First-principles data

Within HSE, Rb6In2NHS5 (P1) is found to have a calculated least direct gap of 3.11 eV and a calculated band gap with spin-orbit coupling of 3.10 eV.
Within r²SCAN, Zr₂WRe₃ (R3̄m, No. 166) is found to have a volume of 17.6 Å³ per atom.
Within r²SCAN+rVV10, BiInF₆ (Pmc2₁, No. 26) is found to have a shear modulus of 41 GPa and a Young's modulus of 108 GPa.
Within HSE, Ba₄NbBi₄ (P4₂/nmc, No. 137) is found to have a calculated band gap of 0.18 eV.
Within r²SCAN, Pt2ZnAl (P4/mmm) is found to have a density of 14.09 g/cm³, an energy above competing phases of 40 meV/atom, a cohesive energy of 4.94 eV/atom and a states at Fermi level of 0.21 per eV per atom.
Interstitial Cu in Mg5Re2N8 (Pm) was studied in r²SCAN (remark: with one Mg atom pushed out of its site), where its volume that one added Cu atom takes up equals -3.6 Å³.
Ta₂CdC (R3̄m, No. 166) was studied in r²SCAN, where its energy of formation equals -0.44 eV per atom.
Na₂CdSiSe₄ (I4̄, No. 82) was studied in HSE06+D3, where its energy of formation equals -0.88 eV per atom.
Within r²SCAN, without spin-orbit coupling, averaged at 300 K, Mg₃Be₈Al₆Ge₂N₁₆ (P3̄m1, No. 164) is found to have a mean hole mass of 1.93 mₑ.
CsGaS₂-mC16 was studied in HSE, where its calculated least direct gap equals 4.30 eV and its calculated band gap with spin-orbit coupling equals 4.29 eV.
CdZnSn2O6 (Pmc21) was studied in r²SCAN, where its volume equals 11.6 Å³ per atom.
Within a learned potential (on structures that it relaxed and DFT didn't), Mg₇MnO₈ (Fm3̄m, No. 225) (ion: Mg, by: vacancy, directions: 1) is found to have a migration barrier for Mg by vacancies along the easiest path, by a learned potential of 1.87 eV.
Within HSE06 (on a learned potential's structures, which DFT didn't relax again where its forces were small, with any size correction from that potential's own relaxations, and in HSE06's lattice), rhombohedral indium oxide (ion: H, by: interstitial, directions: 3) is found to have a migration barrier for interstitial H in all three directions, by HSE06 of 0.73 eV.
Within r²SCAN+rVV10, HgSnF₆ (011̄2) (R3̄, No. 148) is found to have an ionization potential of 9.76 eV.
The (100) surface of RaRh2P4 (I4/mmm) was studied in r²SCAN, where its work function equals 3.77 eV.
Within r²SCAN, Sr₁₂Ga₈Al₆O₃₂Te (310) (I4̄, No. 82) is found to have a surface energy of 0.97 J/m².
Within r²SCAN, InAs (P42/mnm) is found to have a volume of 30.0 Å³ per atom. Experiment gives InAs (F-43m) a volume of 27.79 Å³/atom (diffraction).
Within r²SCAN+U, SrNd₂Co₂Si₃O₁₂ (I4₁/acd, No. 142) is found to have a volume of 11.9 Å³ per atom.
CoNi₂Zn (P4/mmm, No. 123) (elements: metals) was studied in r²SCAN, where its energy of the cheapest swap of two unlike atoms equals 0.28 eV.
Within r²SCAN, Sr₂SnSiN₄ (P2₁, No. 4) is found to have a volume of 14.9 Å³ per atom.
Within r²SCAN, La₄PdGa₁₂ (Im3̄m, No. 229) is found to have an energy of formation of -0.63 eV per atom.
Within r²SCAN, La₃Y₈Cr₄ThN₂₀ (P422, No. 89) is found to have a density of 6.49 g/cm³, an energy above competing phases of 22 meV/atom, a cohesive energy of 5.95 eV/atom and a states at Fermi level of 0.15 per eV per atom.
Within band alignment in G0W0 (on r²SCAN's bands), InHF₂ (100) (Pnma, No. 62) is found to have an ionisation energy by G0W0 of 9.12 eV and an electron affinity by G0W0 at the most stable face of 4.41 eV.
Within r²SCAN, Pt₂SnSb (Pmmn, No. 59) is found to have a calculated band gap of 0.00 eV.